alpha-Y2Si2O7: theory against experiment

Density
- calculated, DFT (r2SCAN): 4.37 g/cm³
- calculated, r²SCAN+rVV10: 4.3 g/cm³
- calculated, DFT (PBEsol): 4.32 g/cm³
- calculated, PBE0: 4.37 g/cm³
- experiment: 4.18 g/cm³ (α, theoretical (X-ray) density)

Volume
- calculated, DFT (r2SCAN): 11.95 Å³/atom
- calculated, PBE0: 11.94 Å³/atom
- calculated, PET-OMAD-S (machine-learned potential): 11.84 Å³/atom
- calculated, DFT (PBEsol): 11.84 Å³/atom
- calculated, r²SCAN+rVV10: 11.83 Å³/atom
- experiment: 11.89 Å³/atom (diffraction)